DFT results

| crystal | symmetry | system | functional | result | observed |
|---|---|---|---|---|---|
| Nb₃Se | Pm3̄n | on the lattice of Nb3Te | MS-B86bl | density of states N(E) averaged over approximately E_F ± 0.2 eV 0.552 states/eV per atom | - |
| L10 CoPt | - | - | HSE | density of states N(E) averaged over approximately E_F ± 0.2 eV 0.420 states/eV per atom; spin polarization around the Fermi energy -45.86 %; maximum spin magnetic moment on a single atom 2.352 Bohr magnetons | ordered moment = 1.7 μB (for Co, on a powder) |